C₉H₃Cl₂NO₂S (space group C2/c) (under 3 GPa) was studied in DD-r²SCANH, where its theoretical direct gap Eg,dir equals 4.790 eV. Within PBEsol, a 2D form of Zr₃TeSeS₄ is found to have a theoretical direct gap Eg,dir of 1.082 eV. LiScPb2O6 (space group P-31m) was studied in r2SCAN, where its theoretical direct gap Eg,dir equals 2.046 eV. Within B3PW91, InAl₃PAs₃ (space group Pmm2) is found to have a theoretical direct gap Eg,dir of 2.463 eV. Within HSE06+D3, In₂Si₄O₁₁ (space group P-1) is found to have a theoretical direct gap Eg,dir of 4.147 eV. InSb₃S₂Te₄ (space group Pm) (+2% (001) biaxial strain, out-of-plane dimension fixed) was studied in GW (G₀W₀@HSE06), where its theoretical direct gap Eg,dir equals 1.171 eV. Within GW (G₀W₀@r²SCAN), Ag₅HCl₄ (space group I4/mmm) (same cell size and shape as Na₅HCl₄) is found to have a theoretical direct gap Eg,dir of 2.275 eV. CuAlTe₂ (space group Pmn2₁) was studied in PBEsol, where its theoretical direct gap Eg,dir equals 0.240 eV. Measurements on CuAlTe2 (I-42d) find a band gap of 2.06 eV (approximate). Within DD-r²SCANH, Zn₂SiO₄-V (space group Imma) is found to have a theoretical direct gap Eg,dir of 5.505 eV. As measured, Zn2SiO4 (willemite, R-3) has a band gap of 5.4 eV. Within HSE06, CdBi2O6 (space group P-31m) is found to have a theoretical direct gap Eg,dir of 1.514 eV. C₁₄H₁₄B₂N₂O₁₂Pt (space group P-1) (under 3 GPa) was studied in HLE17, where its theoretical direct gap Eg,dir equals 2.080 eV. Within r²SCAN+D3(BJ), Sr₂MgCl₆ (space group C2/m) is found to have a theoretical direct gap Eg,dir of 5.083 eV. SiSn (space group I-4) ((001) biaxial strain, ε = +0.8%) was studied in GW (G₀W₀@HSE06), where its theoretical direct gap Eg,dir equals 1.524 eV. Within r²SCAN-L, CsPbCO3F (space group P-6m2) is found to have a theoretical direct gap Eg,dir of 4.022 eV. Within HSE06, MgZn₃Se₂Te₂ (space group P3m1) is found to have a theoretical direct gap Eg,dir of 1.698 eV. Within rev-vdW-DF2, As₂SeS₂O₂ (space group C2/c) is found to have a theoretical direct gap Eg,dir of 0.529 eV. Within evGW@r²SCAN, C₄H₁₂I₄N₂ (space group P-1) (under 3 GPa) is found to have a theoretical direct gap Eg,dir of 4.078 eV. Within r²SCANh, BaSbAsO₆ (space group P-31m) is found to have a theoretical direct gap Eg,dir of 4.397 eV. SrCuSF (space group P4/nmm) was studied in evGW@r²SCAN, where its theoretical direct gap Eg,dir equals 3.288 eV. When it is measured, the band gap is 3.1 eV. Within r²SCANh, RaBi₂O₆ (space group P-31m) (same cell size and shape as RaSb₂O₆) is found to have a theoretical direct gap Eg,dir of 3.366 eV. Within DD-r²SCANH, HfTiNi₂Si₂ (space group R3m) is found to have a theoretical direct gap Eg,dir of 1.413 eV. Within HSE06@PBE, 2H-LiTaS2 (space group P63/mmc) is found to have a theoretical direct gap Eg,dir of 2.130 eV. BeZn₄Se₂Te₃ (space group R3m) was studied in HSE06, where its theoretical direct gap Eg,dir equals 1.730 eV. Within HSE06@PBE, La₂Y₃LuO₉ (space group P3m1) (-3.6% [0001] uniaxial strain, lateral dimensions fixed) is found to have a theoretical direct gap Eg,dir of 5.630 eV.